DFT results

linear response in PBEsol predicts that Cr3Si-type Ti3Hg has a λ_ep of 0.29.
vdW-DF3-opt2 gives AgTaS3 (Cmcm, #63) a formation energy of -0.76 eV per atom.
LDA gives Rb2LiYCl6 (Fm-3m, #225) a TD-DFT optical penetration depth δ_p at λ = 30.4 nm of 63.9 nm, a TD-DFT optical penetration depth δ_p at λ = 58.4 nm of 9.3 nm, a reflectance at a wavelength of 30.4 nm from time-dependent density functional theory of 0.60 %, a reflectance at a wavelength of 58.4 nm from time-dependent density functional theory of 10.7 % and an optical penetration depth at 30.4 nm divided by that at 58.4 nm of 6.8.
r2SCAN predicts that KTe (P-62m) has a V/N of 43.1 Å³ per atom. Measurements on KTe (P-62m) find a volume of 43.66 Å³/atom (diffraction).